DFT results

Formula; Symmetry; System; Theory; Computed energy gap [eV]; experiment
PbRu2SnO6; P4/mmm; -; r2SCAN+rVV10; 0.00; -
K4ZnP2; No. 20; +4.5% biaxial (001) strain at constant perpendicular cell length; HSE06@PBE; 1.52; -
W2GeSi3; No. 109; +2% uniaxial strain parallel to [001]; DFT-LDA; 0.00; -
Ta2Nb3C2N3; Amm2; +3.6% biaxial strain in the (001) plane, other dimensions held; DFT (PBEsol); 0.00; -
MgTa2O6 (magnesium tantalate); No. 136; -; r2SCAN meta-GGA; 3.36; band gap = 4.28 eV (absorption edge in optical transmission)
Hf6NiSb2; No. 189; -; DFT (PBEsol); 0.00; -
GeSi3O8; No. 115; -; LAK; 5.28; -
B6N5P; P-6m2; at 4 GPa; PBE0; 0.87; -
cubic perovskite calcium titanium oxide; -; -; GW (G0W0 from PBE); 3.36; CaTiO3 (Pnma): band gap = 3.5 eV (powder)
cubic diamond (carbon); -; -; BLYP; 4.36; band gap = 5.5 eV (diamond, 298 K)
δ-WN; P-6m2; +3.6% shear strain between [11-20] and [0001]; DFT (PBEsol); 0.00; -
CdI2-type hafnium diselenide; -; +3% biaxial (0001) strain at constant perpendicular cell length; DFT-LDA; 0.23; unstrained HfSe2 (P-3m1): band gap = 1.1 eV
Ti2GeO6; C222; -; GW (G0W0 from PBE); 6.30; -
WNb3Se7Te; P3m1; -0.75% biaxial strain in the (0001) plane; r2SCAN+D3(BJ); 0.00; -
Hf2ZrTiO8; No. 121; -; r2SCAN meta-GGA; 3.80; -
LiAg3Al4O8; No. 5; -; r2SCAN meta-GGA; 1.73; -
Zr3Ta3Pb4; No. 38; -; r2SCAN meta-GGA; 0.00; -
HfTiC2; C2/m; -; DFT (PBEsol); 0.00; -
Li2ClBr; No. 166; +0.75% shear, axes [1-100] and [0001]; GW (G0W0 from PBE); 7.35; -
h-magnesia; No. 194; under 16 GPa pressure; PBE0@PBE; 6.29; MgO (rocksalt, Fm-3m) at ambient pressure: band gap = 7.5 eV (direct)
CaTiMoO6; No. 149; -; DFT-LDA; 2.60; -
Mg3Zn5O8; No. 156; +2% (11-20) biaxial strain; HSE06@PBE; 2.78; -
CdSiO3 (cadmium metasilicate); No. 31; under 2 GPa pressure; HSE06 hybrid DFT; 3.61; CdSiO3 (P21/c) at ambient pressure: band gap = 5.1 eV (powder, 10 K, synchrotron UV-VUV luminescence excitation edge)
HfTe5 (hafnium pentatelluride); No. 63; +1% (010) biaxial strain; DFT (PBE); 0.00; unstrained HfTe5 (Cmcm): band gap = 0.01 eV (single crystal, 15 K, ARPES)